Task: estimate the LDA result for C6H9N3S2 (P21) (remark: doubtful: it includes the strain energy of another functional's geometry).
Answer: formation energy per atom -0.21 eV atom⁻¹

Task: estimate the r²SCAN result for Bi2GeO5 (Cmc21).
Answer: V/N 14.7 Å^3/atom
Measurements on it find a volume of 14.46 Å³/atom (diffraction).